DFT results

formula & space group & method & calculated bandgap [eV] & experiment \\
\hline
BeHf4Zr2Cl12 & P-1, #2 & r²SCAN+rVV10 & 1.11 & - \\
Cs2MgTe2 & P4_2/mcm, #132 & r²SCAN+rVV10 & 2.65 & - \\
SrN & C2/m, #12 & DFT-HSE06 & 0.99 & - \\
Cs2KY4CuTa8O28 & C2, #5 & DFT-HSE06 & 3.01 & - \\
Tl4RhRu3O14 & Pmna, #53 & DFT-HSE06 & 0.00 & - \\
LiNbO3-type ZnGeO3 & - & DFT-HSE06 & 3.68 & - \\
V2O5 & P4/n, #85 & DFT-HSE06 & 2.56 & V2O5 (Pmmn): optical gap 2.31 eV (powder, diffuse reflectance) \\
Hf5ZrS8 & Pm & DFT-r2SCAN & 0.00 & - \\
YScO3 & Ibca, #73 & DFT-r2SCAN & 4.54 & YScO3 (phase not stated): band gap 5.8 eV (film, co-sputtered on Ge) \\
NaTaSe2 & P6_3/mmc, #194 & DFT-r2SCAN & 0.69 & - \\
Cu2Nb2Se3S & P21/m & DFT-HSE06 & 0.07 & - \\
CuHg2PCl2 & I41/amd & DFT-HSE06 & 2.29 & - \\
Sr23SiO24 & Cm & DFT-HSE06 & 2.13 & - \\
Fe3Al2Si3O12 & Cc, #9 & r²SCAN+U & 3.20 & - \\
K2Ba2MgHf2O5F6 & P4/nmm, #129 & DFT-HSE06 & 5.21 & - \\
h-BN-type MgO & - & DD-RSH-CAM & 7.25 & MgO (Fm-3m): band gap 7.83 eV \\